Simulation summary

PET-OMAD-S (machine-learned potential) predicts that In5As3Sb2 (I-4m2) (remark: without LO-TO splitting) has a top zone-centre optical mode of 208 1/cm. AM05 predicts that HfZrAl6 (Cmcm) has an enthalpy of mixing ΔH_mix from the I4/mmm end members ZrAl3 and HfAl3 of 0.295 meV atom⁻¹. MACE-MPA-0+D3(BJ) (machine-learned potential) gives a (001)-oriented surface of karrooite (MgTi2O5) (Cmcm) (10.1 Å thick film) a γ_surf of 1.47 J/m2. PBEsol gives orthorhombic BaCl2 a theoretical maximum bandgap in the neighbourhood of the Fermi energy of 4.860 eV and a theoretical energy gap between occupied and unoccupied states of 4.860 eV. PBE0 predicts that Ca substituting for Y in CsY2CAs (P4mm) (under +1% of biaxial strain in the (001) plane (on the ordered crystal's own axes), 8.33% Ca) (remark: doubtful) has a theoretical maximum bandgap in the neighbourhood of the Fermi energy of 1.060 eV. PBE predicts that the (11-20) TiSi3C4 surface (P3m1) (7.8 Å thick film) has an E_vac − E_VBM of 4.68 eV. PBEsol gives the (001) α-cristobalite SiO2 surface (P4_12_12) (8.9 Å thick film) an E_vac − E_VBM of 7.79 eV. In experiments on SiO2 (amorphous), the ionisation energy is 9.4 eV. PBE+D3(BJ) gives an atomically thin sheet of InGa5Te6 (Cm) (N = 2 layers) a CBM depth below vacuum of 3.72 eV. PBEsol gives the (001) RbSO2F surface (P2_1/m) (6.8 Å thick film) an E_vac − E_VBM of 6.33 eV. r2SCAN gives an atomically thin sheet of TiSnS4 (P2/m) (1-layer) an E_vac − E_VBM of 6.66 eV. PBE gives GaSb (remark: doubtful: the pseudopotential, basis or grid may have caused an error) a GH of 10.48 GPa, a modulus of elasticity (Hill average) of 29.20 GPa, an elastic modulus C44 of 7.51 GPa, a Hill-averaged Poisson ratio of 0.393, a longitudinal acoustic velocity (polycrystalline average) of 3.368 km s⁻¹ and a transverse elastic wave velocity in the polycrystal of 1.413 km s⁻¹. In the lab, GaSb (F-43m) shows a shear modulus of 34.2 GPa (isotropic average of measured elastic constants), a Young's modulus of 76 GPa (sphalerite), a C44 of 43.16 GPa (298 K, ultrasonic wave velocities), a Poisson's ratio of 0.3 (sphalerite), a longitudinal speed of sound of 4.26 km/s (298 K) and a transverse speed of sound of 2.52 km/s. PBEsol gives the (110) surface of NaLiSe (F-43m) (13.8 Å film) (remark: doubtful: it includes the strain energy of another functional's geometry) a γ_surf of 0.34 J/m2.